Calculated properties

WC run on chalcopyrite ZnGeAs2 finished: arithmetic mean of the Voigt and Reuss shear moduli = 38.94 GPa, Young's modulus (Voigt–Reuss–Hill average) = 99.45 GPa, single-crystal elastic constant C11 = 109.2 GPa, single-crystal elastic constant C12 = 56.72 GPa, single-crystal elastic constant C13 = 56.82 GPa, single-crystal elastic constant C33 = 109.4 GPa
PBE run on In2NSb (P-4m2) finished: computed band gap = 0.00 eV
PET-OMat-S (machine-learned potential) run on 2H-SiC, +1.5% biaxial strain in the (0001) plane finished: strain-induced change in total energy = 8.303 meV atom⁻¹, half-trace of the in-plane stress tensor (compression negative) = 8.195 GPa
PBEsol run on orthorhombic Sb2WO6 (Aea2, #41) finished: computed band gap = 1.07 eV [experiment: Sb2WO6 (P-1): band gap = 2.38 eV (nanostructure, UV-vis absorption edge of a suspension)]